First-principles data

Formula	Symmetry	System	Method	Remark	Result	experimental value
LuCuO₂	No. 166	-	BLYP	without LO-TO splitting	top zone-centre optical mode 634 cm-1	-
Ag₂ZnSnS₂Te₂	No. 42	-	HSE06	doubtful: the gap is so narrow that the bands may be inverted	directional harmonic mean hole mass ⟨1/mh*⟩⁻¹ 0.478 m₀	-
silicon carbide (SiC)	No. 44	-	WC	-	calculated bandgap 0.22 eV	SiC (α, P63mc): band gap = 3.02 eV (indirect)
ThCr2Si2-type SrCo2Si2	I4/mmm	-	SevenNet-l3i5 (machine-learned potential)	-	formation energy -0.55 eV/atom	-
AgCdPO₄	No. 82	-	r²SCAN	-	static εr 7.4	-
Ag3Ga3S3Te2Se	P31m	on the lattice of In3Ga3S3Te2Se	mTASK	-	calculated bandgap 0.00 eV	-
Mg3Zn4S5Se2	R3m	+1.2% shear strain between [0001] and [11-20]	HSE06	-	calculated direct band gap 2.950 eV; E_strain 0.194 meV per atom; τ 0.235 GPa	-
disilicon dinitride oxide (Si₂N₂O)	No. 36	-	DD-RSH-CAM	-	calculated bandgap 8.32 eV	-
MgSnTe2	P3m1	-	r²SCAN	-	directional harmonic mean hole mass ⟨1/mh*⟩⁻¹ 0.630 m₀	-
wurtz-stannite Ag₂ZnSiS₄	-	(001) in-plane biaxial strain of +2%	B1WC	-	calculated direct band gap 2.396 eV	unstrained Ag2ZnSiS4 (Pc): optical gap = 3.28 eV
Li₃Lu₃ZnAg₂	No. 174	-	SevenNet-l3i5 (machine-learned potential)	-	transverse elastic wave velocity in the polycrystal 1.512 km/s; Debye temperature ΘD from the average sound velocity 184.8 K	-
lanthanum tantalate (LaTaO₄)	No. 36	uniaxial strain ∥ [010]: +1%	r²SCAN	-	static εr 48.2	unstrained LaTaO4 (monoclinic P21/c): static permittivity = 21.2 (ceramic, 300 K, infrared reflectivity fit)
VTa2Nb2	C2/m	-	HSE06	without LO-TO splitting	top zone-centre optical mode 226 cm-1	-
MgHgZnSe₃	No. 156	(112̄0) in-plane biaxial strain of -2%	PBEsol	without LO-TO splitting	top zone-centre optical mode 298 cm-1	-
perovskite gadolinium scandate	-	uniaxial strain ∥ [001]: -3%	rigid-ion Morse (force field)	-	E_strain 7.102 meV per atom; longitudinal stress in uniaxial tension (+) or compression (−) -5.850 GPa	-
Pt₂AuCu	No. 123	-	LDA	-	D(E) averaged from about 0.2 eV below to about 0.2 eV above EF 0.921 states/eV per atom; average band velocity magnitude at EF 4.181 10⁵ m/s	-